Ga₂Se₂Te in P1 by DFT (r2SCAN) => volume 27.6 Å³/atom; vs observed: Ga2Se2Te (I41md): volume 28.26 Å³/atom (diffraction)
AuSbS2 in P-1 by DFT (PBEsol) => volume 25.2 Å³/atom
Hf2Zr3SSe9 in Cm by r2SCAN+D3(BJ) => volume 25.1 Å³/atom
Hf₃PtSe₈ in C2/m by HSE06+D3 => volume 24.8 Å³/atom
AlHg₂In₇Sb₈Te₂ in Pm by PET-OMAD-S (machine-learned potential) => volume 34.0 Å³/atom
S₈Se₂Ta₂W₃ in Cm by r2SCAN+D3(BJ) => volume 19.0 Å³/atom
S₂SeTeW₂ in Cm by PET-OMat-S+D3(BJ) (machine-learned potential) => volume 20.0 Å³/atom
FeIr₂Mg in Fm3̄m by DFT (r2SCAN) => volume 13.9 Å³/atom
zinc telluride in Pmmn by PET-OMAD-S (machine-learned potential) => volume 30.7 Å³/atom; vs observed: ZnTe (F-43m): volume 28.08 Å³/atom (diffraction)
IrW in P4/mmm by PET-OMat-S (machine-learned potential) => volume 15.2 Å³/atom; vs observed: IrW (Pmma): volume 14.78 Å³/atom (diffraction)
AlGaIn₂N₂P₂ in Pm by DFT (PBEsol) => volume 17.7 Å³/atom
ZrPt4Hg4 in I4/mmm by MACE-MPA-0 (machine-learned potential) => volume 18.4 Å³/atom
As₂CdNa₄ in R3̄m by DFT (r2SCAN) => volume 28.3 Å³/atom
B₂Co₃Mn in Fmm2 by MACE-MPA-0 (machine-learned potential) => volume 8.7 Å³/atom
Au₂Ca₂Ga₂MgZn₃ in C2 by PET-MAD-S 1.6 (machine-learned potential) => volume 20.1 Å³/atom
Al₂GeLa₈ in C2/m by MACE-MPA-0 (machine-learned potential) => volume 31.0 Å³/atom
CoFe₁₂Ni₃ in Pm3̄m by DFT (r2SCAN) => volume 11.5 Å³/atom
AlGaSe₃ in Cc by hybrid DFT (HSE06) => volume 28.2 Å³/atom
BClO₃Sn₂ in P321 by DFT (PBEsol) => volume 17.6 Å³/atom
ScZrIrAg in F-43m by r2SCAN+SOC => volume 18.4 Å³/atom
Mg2CdZnSe4 in P3m1 by PET-OMAD-S (machine-learned potential) => volume 25.7 Å³/atom
BiLaY in P4/nmm by r2SCAN+D3(BJ)+SOC => volume 32.1 Å³/atom
RaI4 in P-1 by DFT (r2SCAN) => volume 46.2 Å³/atom
CoCu₂Ni₃ in P3m1 by DFT (PBEsol) => volume 10.7 Å³/atom
fluorite-type samarium dihydride by DFT (PBEsol) => volume 13.5 Å³/atom; vs observed: volume 12.95 Å³/atom (diffraction)
Rh8FeCo in Cmmm by MACE-MPA-0 (machine-learned potential) => volume 13.8 Å³/atom
Ca₂IrPtSn₄ in Amm2 by HISS+SOC => volume 22.1 Å³/atom
B₂Mg₃N₆Zn₃ in I4mm by MACE-MPA-0 (machine-learned potential) => volume 10.8 Å³/atom
RhZn2Ga in P21/m by DFT (PBEsol) => volume 13.8 Å³/atom
Mn2Fe2PtNi in Amm2 by MACE-MPA-0 (machine-learned potential) => volume 12.7 Å³/atom
SrYCuSe3 in P21/m by DFT (PBEsol) => volume 24.4 Å³/atom
AlFe₂ in I4₁/amd by MEAM (force field) => volume 12.6 Å³/atom